DFT results

1. rhombohedral ZnMgRbBO3Br2 in R3: GGA-PBEsol lowest optical phonon frequency at Γ (imaginary shown as negative) 33.25 cm^-1, average electronic part of the relative permittivity 2.557, static refractive index n(0) averaged over directions 1.599, linear birefringence (e-ray index minus o-ray index) 0.016
2. rhombohedral ThSrBr6 in R-3, -2% biaxial strain in the (0001) plane: B1WC calculated minimum direct energy gap 5.541 eV
3. trigonal In2ScN3 in P-3m1: GGA-PBEsol Debye temperature from elastic wave velocities 561.5 K
4. wurtzite GaP in P6_3mc, +0.8% uniaxial strain along [11-20]: DD-RSH-CAM calculated E_g 2.11 eV; vs lab value: GaP (P63mc): band gap = 2.19 eV (nanostructure, film, 10 K, photoluminescence excitation)